Simulation summary

## BiGaSO6 in P312
MS2 results
calculated minimum vertical band gap: 2.786 eV

## W<sub>3</sub>TaSSe<sub>7</sub> in P3m1
DFT-LDA results
remark: doubtful: it includes the strain energy of another functional's geometry
enthalpy of formation: -0.6 eV atom⁻¹

## perovskite lanthanum titanium trioxide in Pnma, +1.6% strain along the [001] axis, no transverse cell relaxation
PET-OMAD-S (machine-learned potential) results
E<sub>strained</sub> − E<sub>unstrained</sub>: 2.113 meV atom⁻¹
uniaxial stress σ (positive in tension): 3.454 GPa

## IrSbTe in P21/c
HSE06 hybrid DFT results
calculated electronic band gap: 0.4 eV

## C<sub>4</sub>H<sub>21</sub>NO<sub>6</sub> in P2<sub>1</sub>/m, P = 1 GPa
r2SCAN+D3(BJ) results
remark: without LO-TO splitting
ω<sub>max</sub>(Γ): 3426 cm^-1

## Al<sub>5</sub>InP<sub>2</sub>As<sub>4</sub> in P3m1
PET-OMAD-S (machine-learned potential) results
G<sub>VRH</sub>: 34.66 GPa
E<sub>VRH</sub>: 89.10 GPa
stiffness matrix element C11: 121.6 GPa
stiffness matrix element C12: 46.42 GPa
stiffness matrix element C13: 37.88 GPa
stiffness matrix element C33: 135.4 GPa

## nitrogen in C2/m
HSE06+D3 results
b-axis lattice constant: 4.997 Å
c-axis length: 3.657 Å
ρ<sub>calc</sub>: 1.091 g/cc
mean NN distance: 1.102 Å
β angle of the conventional unit cell: 127.9 deg
shortest N–neighbor distance in the first coordination shell: 1.102 Å
lab value: N2 (solid, Pa-3): density = 1.03 g/cm³ (corrected to 0 K)

## FeMnNbSc in P4<sub>2</sub>/mmc, (001) plane strained biaxially by +4.5%
PBEsol+SOC results
electronic DOS in a window of about ±0.2 eV centered on the Fermi energy: 0.926 states/eV per atom
highest spin magnetic moment among all atomic sites: 0.637 μB
largest magnitude of the atomic orbital moment μ<sub>L</sub>: 0.020 μB

## Zn<sub>4</sub>S<sub>2</sub>SeTe in P3m1
MACE-MPA-0 (machine-learned potential) results
G<sub>VRH</sub>: 22.82 GPa
E<sub>VRH</sub>: 59.97 GPa
stiffness matrix element C11: 84.12 GPa
stiffness matrix element C12: 39.76 GPa
stiffness matrix element C13: 31.66 GPa
stiffness matrix element C33: 110.1 GPa

## weberite-type NbLa<sub>3</sub>O<sub>7</sub> in Pnma, (100) plane strained biaxially by -1.2%
optPBE-vdW results
harmonic mean of the directional hole effective masses: 2.387 mₑ

## Zn<sub>3</sub>CdO<sub>4</sub> in R-3m, (0001) plane strained biaxially by +2%
AK13 results
calculated electronic band gap: 1.1 eV
lab value: Zn3CdO4 (alloy, P63mc): band gap = 2.46 eV (film, near-band-edge luminescence)

## sulfur in I4/mmm
DFT-LDA results
volume per atom: 20 Å^3/atom
lab value: S (Fddd): volume = 25.52 Å³/atom (diffraction)

## PbCo<sub>2</sub>La<sub>2</sub>Ge<sub>3</sub>Si<sub>2</sub> in Ima2
r2SCAN meta-GGA results
electronic DOS in a window of about ±0.4 eV centered on the Fermi energy: 0.363 states/eV per atom
configurational energy (C2 ordering taken as zero): -5.389 meV atom⁻¹

## hexagonal Laves phase Mn2Co3Ge in P63/mmc
DFT-LDA results
electronic DOS in a window of about ±0.4 eV centered on the Fermi energy: 1.246 states/eV per atom
electron spin polarization in an energy window around E<sub>F</sub>: -38.66 %
highest spin magnetic moment among all atomic sites: 3.269 μB

## Lu4ScAl5 in P4/mmm, on the lattice of Lu4ScIn5
r2SCAN meta-GGA results
mean NN distance: 3.195 Å
average Al-site bond length (12 nearest neighbors): 3.253 Å

## YHfFe2CGe2 in Cm
PET-OMat-S (machine-learned potential) results
G<sub>VRH</sub>: 71.01 GPa
E<sub>VRH</sub>: 182.2 GPa
polycrystalline Poisson's ratio ν (Hill average): 0.283
polycrystalline P-wave velocity: 5.268 km s⁻¹
transverse wave speed c<sub>T</sub> in a polycrystalline solid: 2.898 km s⁻¹
Debye temperature from elastic constants: 389.5 K